Calculated properties

Formula, Space group, observed, Functional, Remark, Result
RbAlO2, Fd-3m, -, r2SCAN+rVV10, -, mass per unit volume 3.74 g cm⁻³; formation energy with respect to competing phases 27 meV/atom; cohesive energy Ec 5.38 eV/atom
osbornite (TiN), -, -, G₀W₀@r2SCAN, -, G0W0 electron lifetime at 2 eV 2.7 fs; inelastic mean free path (IMFP) of 2 eV electrons from G₀W₀ 0.67 nm; inelastic mean free path (IMFP) of 5 eV electrons from G₀W₀ 0.4 nm; hot-hole lifetime at 2 eV (G0W0) 5.1 fs; G0W0 hole inelastic mean free path at 2 eV 4.1 nm
(001)-oriented TbTiSi surface, No. 129, -, DFT (r2SCAN), -, workfunction 2.77 eV
Na2HgS2, P21/c, -, r2SCAN+rVV10, -, ΔHf -0.90 eV/atom
InGeTe3, No. 162, -, r2SCAN+rVV10, -, "κ-weighted median phonon MFP (r2SCAN, BTE, 300 K) 35.5 nm; r2SCAN BTE 4ph share of heat-carrying phonon scattering at T = 300 K 7.5 %"
Tm3Ir, No. 62, -, DFT (r2SCAN), -, bulk elastic modulus 72 GPa
ZnIn2SnP4, No. 121, -, "derived from AMSET without the carriers' screening of phonons (r2SCAN's bands fitted to HSE06's, with spin-orbit coupling), and from the phonons' Boltzmann equation (r2SCAN+rVV10)", -, "figure of merit zT at 300 K and optimal hole doping, with κl from first principles 0.0159"
Ti5CN4, No. 166, "Ti5CN4 (alloy, Fm-3m): Young's modulus = 451 GPa (298 K, sound velocity)", DFT (r2SCAN), -, shear modulus G 205 GPa; modulus of elasticity 497 GPa
defect chalcopyrite CdGa2Se4, I-4, -, r2SCAN+rVV10, -, "lattice contribution to the thermal conductivity along a at 300 K (Boltzmann transport, r2SCAN functional) 4.49 W/(m·K); κL along b at 300 K (r2SCAN, phonon BTE) 4.49 W/(m·K); c-axis lattice thermal conductivity at 300 K from the Boltzmann transport equation with r2SCAN 5.33 W/(m·K); κ-weighted median phonon MFP (r2SCAN, BTE, 300 K) 86.5 nm; isotopically pure average lattice thermal conductivity at 300 K (r2SCAN, BTE) 4.87 W/(m·K); r2SCAN BTE 4ph share of heat-carrying phonon scattering at T = 300 K 9.9 %"
(100)-oriented Y3ScS6 surface, No. 58, -, DFT (r2SCAN), may be polar, specific surface energy 0.79 J/m2
LaTa4O12, No. 229, -, DFT (r2SCAN), -, rms Fermi velocity 0.95 10⁵ m/s; plasma frequency ωp along a 0.54 eV; plasma frequency along the b axis 0.54 eV; plasma energy along the c direction 0.54 eV
LiAu2Ga2, No. 164, -, r2SCAN+rVV10, -, shear modulus G 35 GPa; modulus of elasticity 94 GPa
K4OBr2, No. 139, -, hybrid DFT (HSE06), -, calculated band gap 2.19 eV
Cd(H2PO2)2, No. 15, "volume = 12.05 Å³/atom (293 K, diffraction)", r2SCAN+rVV10, -, average volume per atom 11.7 Å³ per atom
Mg3MnTe4, P-4m2, -, r2SCAN+rVV10, -, average volume per atom 32.8 Å³ per atom
monoclinic As2Se3, No. 14, band gap = 1.85 eV, hybrid DFT (HSE06), -, calculated band gap 2.00 eV
cubic Laves phase LaAl2, No. 227, -, anisotropic Eliashberg theory in r2SCAN, -, "anisotropic Eliashberg Tc with the r2SCAN functional (incl. SOC correction, if any) 3.2 K"
Zr5O2N, No. 15, -, linear response in r2SCAN, -, electron-phonon mass enhancement parameter λ 0.468
Ba2YInSe5, No. 36, -, DFT (r2SCAN), -, ΔHf -1.93 eV/atom
Pd5Al6, No. 71, -, "r2SCAN, at 300 K with vibrations", -, vibrationally corrected r²SCAN volume at 300 K 15.13 Å³ per atom
AlGeSe3, No. 148, -, hybrid DFT (HSE06), -, calculated band gap 2.15 eV
V5C2, C2/m, -, DFT (r2SCAN), -, ΔHf -0.43 eV/atom
(001)-oriented Ni3Pd4 surface, No. 12, -, DFT (r2SCAN), -, workfunction 4.70 eV
(20-21)-oriented ThNbSi3 surface, No. 194, -, DFT (r2SCAN), -, specific surface energy 1.65 J/m2
ordered BeTe0.6Se0.4, No. 119, -, DFT (r2SCAN), -, "lattice contribution to the thermal conductivity along a at 300 K (Boltzmann transport, r2SCAN functional) 41.70 W/(m·K); κL along b at 300 K (r2SCAN, phonon BTE) 41.70 W/(m·K); c-axis lattice thermal conductivity at 300 K from the Boltzmann transport equation with r2SCAN 22.34 W/(m·K); κ-weighted median phonon MFP (r2SCAN, BTE, 300 K) 120.5 nm; isotopically pure average lattice thermal conductivity at 300 K (r2SCAN, BTE) 48.08 W/(m·K); r2SCAN BTE 4ph share of heat-carrying phonon scattering at T = 300 K 6.1 %"
FeB, I41/amd, -, DFT (PBEsol), -, average current spin polarisation with electron–phonon scattering alone 34 %; max. current spin polarization P_max over all directions (e–ph scattering only) 47 %; magnitude of the mean phonon-limited current spin polarization 34 %; phonon-limited resistivity along the most conductive direction at 300 K 20.76 micro-ohm cm
(14-50)-oriented Ti4Co3 surface, No. 148, -, DFT (r2SCAN), -, workfunction 4.16 eV
(100)-oriented orthorhombic CaZrO3 surface, No. 62, -, r2SCAN+rVV10, -, specific surface energy 1.58 J/m2
SrLu2S4, Pnma, -, hybrid DFT (HSE06), -, calculated band gap 2.71 eV
CaCr4C4, No. 87, -, DFT (r2SCAN), -, total magnetic moment per atom 0.33 μB per atom
CoSb2O6, P-31m, CoSb2O6 (P42/mnm): volume = 11.14 Å³/atom (diffraction), DFT (r2SCAN), -, average volume per atom 11.6 Å³ per atom
CuIn2Se4, No. 227, -, "r2SCAN+rVV10, from the optical spectrum", -, plasma frequency of the Drude term 2.23 eV